formula; space group; case; observed; theory; remark; calculated absorber band gap in the cell [eV]
Ca3AlAs3; Pnma; light: lamp, lifetime: 1, gap: HSE06, bands: semilocal, shift: 0.4; -; HSE06, with r2SCAN's spin-orbit correction and a shift set by hand; with an input set by hand; 1.68
CuZnSiPSe2; I-42d; light: 638, lifetime: 1, gap: HSE06, bands: semilocal; -; HSE06, with r2SCAN's spin-orbit correction; -; 1.89
LiAgAl2Te4; Pc; -; -; HSE06, with r2SCAN's spin-orbit correction; -; 2.59
InSiTe3; R-3; light: sun, lifetime: 1, gap: HSE06, bands: semilocal; -; HSE06, with r2SCAN's spin-orbit correction; -; 1.15
Ga2AlAs3; Imm2; light: lamp, lifetime: 1, gap: HSE06, bands: semilocal; -; HSE06, with r2SCAN's spin-orbit correction; -; 1.72
Rb7K2Pt2C4I5; C2/m; light: sun, lifetime: 1, gap: HSE06, bands: semilocal, hole mobility: 1; -; HSE06, with r2SCAN's spin-orbit correction; with an input set by hand; 1.55
Ag2BeSnSe4; I-4; light: sun, lifetime: 1, gap: HSE06, bands: semilocal; -; HSE06, with r2SCAN's spin-orbit correction; -; 1.39
In12P10S3; Cmc21; -; -; HSE06, with r2SCAN's spin-orbit correction; -; 1.64
CdAl2GeAs4; I-42m; light: sun, lifetime: 1, gap: G0W0, bands: semilocal; -; G0W0@r2SCAN, with r2SCAN's spin-orbit correction; -; 1.81
half-Heusler TiRhSb; -; -; -; HSE06, with r2SCAN's spin-orbit correction; -; 1.44
ordered Mg0.25Zn0.75Te; I-42m; light: 520, lifetime: 1, gap: HSE06, bands: semilocal; Mg0.25Zn0.75Te (alloy, F-43m): band gap 2.4 eV (UV-vis-NIR transmittance); HSE06, with r2SCAN's spin-orbit correction; -; 2.08
ZnGa2Al2As4S; R3m; light: 638, lifetime: 1, gap: HSE06, bands: semilocal; -; HSE06, with r2SCAN's spin-orbit correction; -; 1.57
AsTeCl; R3m; light: 520, lifetime: 1, gap: HSE06, bands: semilocal; -; HSE06, with r2SCAN's spin-orbit correction; -; 1.56
Cu2MgSnS4; I-4; light: sun, lifetime: 1, gap: HSE06, bands: semilocal; Cu2MgSnS4 (I-4): band gap 1.55 eV (film, optical absorption); HSE06, with r2SCAN's spin-orbit correction; -; 1.52
In3Te4Br; Pna21; -; -; HSE06, with r2SCAN's spin-orbit correction; -; 1.61
chalcopyrite LiInTe2; I-42d; light: lamp, lifetime: 1, gap: HSE06, bands: semilocal, shift: -0.3; band gap 1.5 eV (tetragonal, direct); HSE06, with r2SCAN's spin-orbit correction and a shift set by hand; with an input set by hand; 1.74
ordered In0.5Al0.5As; Pna21; light: sun, lifetime: 1, gap: HSE06, bands: semilocal; -; HSE06, with r2SCAN's spin-orbit correction; -; 1.50
Ga7Al4As11; R3m; -; -; HSE06, with r2SCAN's spin-orbit correction; -; 1.50
zinc telluride (ZnTe); R3m; light: 520, lifetime: 1, gap: HSE06, bands: semilocal; ZnTe (F-43m): band gap 2.2 eV (approximate); HSE06, with r2SCAN's spin-orbit correction; -; 2.17
ordered GaAs0.25P0.75; P-43m; -; GaAs0.25P0.75 (alloy, F-43m): band gap 2.12 eV (300 K, indirect, single-crystal epitaxial film, optical measurement); HSE06, with r2SCAN's spin-orbit correction; -; 1.90
ordered AlSb0.5As0.5; P-4m2; -; -; HSE06, with r2SCAN's spin-orbit correction; -; 1.16
ordered In0.5Ga0.5N; Pna21; light: sun, lifetime: 1, gap: HSE06, bands: semilocal; In0.5Ga0.5N (alloy, wurtzite, P63mc): band gap 1.75 eV (film, 295 K, optical absorption); HSE06, with r2SCAN's spin-orbit correction; -; 1.73
ThTe2I2; P-1; light: 520, lifetime: 1, gap: HSE06, bands: semilocal; -; HSE06, with r2SCAN's spin-orbit correction; -; 1.92
Ca2MgZnAs2Cl2; P21/m; -; -; HSE06, with r2SCAN's spin-orbit correction; -; 1.90
ordered Cd0.2Zn0.8Te; I-4; -; -; HSE06, with r2SCAN's spin-orbit correction; -; 1.79
MgCdSe2; Pna21; light: 450, lifetime: 1, gap: HSE06, bands: semilocal; -; HSE06, with r2SCAN's spin-orbit correction; -; 2.52
MgCd2ZnSi4As8; P-4; light: 638, lifetime: 1, gap: HSE06, bands: semilocal; -; HSE06, with r2SCAN's spin-orbit correction; -; 1.76
In3Te4I; C2; light: sun, lifetime: 1, gap: G0W0, bands: semilocal; -; G0W0@r2SCAN, with r2SCAN's spin-orbit correction; -; 1.63
TeS7; P21/c; light: 450, lifetime: 1, gap: HSE06, bands: semilocal; -; HSE06, with r2SCAN's spin-orbit correction; -; 2.49
Cu2MgGeSe4; I-4; light: sun, lifetime: 1, gap: HSE06, bands: hse06; -; HSE06, with r2SCAN's spin-orbit correction; -; 1.27
magnesium tin nitride (MgSnN2); Pna21; light: 520, lifetime: 1, gap: HSE06, bands: semilocal; MgSnN2 (alloy, Fm-3m): band gap 2.3 eV; HSE06, with r2SCAN's spin-orbit correction; -; 2.27
MgCdGe2P4; I-4; light: 520, lifetime: 1, gap: G0W0, bands: semilocal; -; G0W0@r2SCAN, with r2SCAN's spin-orbit correction; -; 2.26